hexagonal MoTe$_2$ was studied in DFT-PBE, where its volume equals 28.0 Å³ per atom. As measured, it has a volume of 24.96 Å³/atom (diffraction).

tetragonal ThBaO$_3$ (I4/mcm) was studied in hybrid DFT (HSE06), where its calculated band gap equals 5.06 eV.

Within DD-RSH-CAM, Al(N3)3 (R32) is found to have a calculated excess of the least direct gap over the band gap by DD-RSH-CAM of 0.33 eV.

pyrochlore La2Hf2O7 (Fd-3m) was studied in hybrid DFT (HSE06), where its magnetic moment equals 0.00 μB per atom.

Within r2SCAN+U, triclinic FeNa$_3$KO$_5$ (P-1) is found to have a formation energy of -1.40 eV per atom.

Within DFT (r2SCAN), monoclinic EuSeO$_3$ (P2$_1$/m) is found to have a formation energy of -1.99 eV per atom.

trigonal Li$_2$SrMgP$_2$O$_8$ (P-3) was studied in G0W0@r2SCAN, before the exciton, where its calculated band gap by G0W0, before the exciton equals 9.45 eV.

FeScF6 (Fm-3m) was studied in hybrid DFT (HSE06), where its formation energy equals -3.44 eV per atom.

cubic MoK$_2$Cl$_6$ (Fm-3m) was studied in r2SCAN+U, where its formation energy equals -1.65 eV per atom. When it is measured, the formation enthalpy is -1475 kJ/mol (single crystal, 298 K).

Within DFT (r2SCAN), orthorhombic BaGe (Cmcm) is found to have a volume of 33.1 Å³ per atom. As measured, BaGe (Cmcm) has a volume of 32.45 Å³/atom (diffraction).

CaCu5-type Co$_5$La (P6/mmm) was studied in PET-OMat, harmonic (on a structure that the potential relaxed and DFT didn't), where its lowest optical phonon at Γ (negative if imaginary) by a learned potential equals 63 cm⁻¹, its highest phonon at Γ without the LO shift by a learned potential equals 237 cm⁻¹, its lowest phonon among the waves that double the cell (negative if imaginary) by a learned potential equals -65 cm⁻¹, its most imaginary phonon (negative, or 0 if there is none) by a learned potential equals -65 cm⁻¹ and its top of the phonon spectrum by a learned potential equals 267 cm⁻¹.

Within hybrid DFT (HSE06), monoclinic In$_2$BaSiS$_6$ (Cc) is found to have a calculated band gap of 3.58 eV.

Within DFT (r2SCAN), tetragonal NiLaSiN (P4/nmm) is found to have a calculated band gap of 0.00 eV.

Within DFT (r2SCAN), hexagonal Mn$_2$NiS$_3$ (P6$_3$/mcm) is found to have a volume of 16.2 Å³ per atom.

hexagonal Ni$_2$CaC (P6$_4$22) (double counting: fixed, kelvin: 600) was studied in PBEsol+DMFT at 600 K with a fixed double counting, paramagnetic, where its paramagnet's gap by DMFT equals 0.0 eV, its mass enhancement by DMFT equals 1.2, its electronic heat capacity coefficient γ by DMFT, per formula unit equals 3.2 mJ/(mol K²), its paramagnet's largest lasting local moment along one axis by DMFT equals 0.0 μB and its largest instantaneous local moment along one axis by DMFT equals 1.00 μB.

Within hybrid DFT (HSE06), trigonal Hf$_2$LaCsS$_6$ (P-31m) is found to have a calculated least direct gap of 3.18 eV.

rhombohedral GdTlNa$_2$Cl$_6$ (R-3) was studied in r2SCAN+rVV10 (remark: the crystal is unstable), where its energy of hydrolysis to HCl equals -0.70 eV per H₂O.

Within DFT (r2SCAN), CrNbF6 (I4/mmm) is found to have a formation energy of -3.04 eV per atom.

Within DFT (r2SCAN), Ac2BeSiO6 (Fm-3m) is found to have a formation energy of -3.22 eV per atom.

Within DFT (r2SCAN), orthorhombic NiCs$_2$Sb$_2$ (Ibam) is found to have a formation energy of -0.33 eV per atom.

Within DFT (r2SCAN), Th7Si3 (P63mc) is found to have a volume of 28.4 Å³ per atom.

Within DFT (r2SCAN), rhombohedral MnCrAs (R-3m) is found to have a calculated least direct gap of 0.66 eV.

Within a learned potential, which relaxed it where DFT didn't, rhombohedral Re$_2$Ba$_2$O$_9$ (R-3) is found to have a volume, as a learned potential alone relaxes it of 16.85 Å³ per atom, a formation energy, as a learned potential alone relaxes it of -2.052 eV per atom and an energy above rivals, as a learned potential alone relaxes it of 228 meV per atom.

Within r2SCAN+U+rVV10, trigonal Cr$_2$MnO$_8$ (P-3) is found to have a volume of 12.9 Å³ per atom.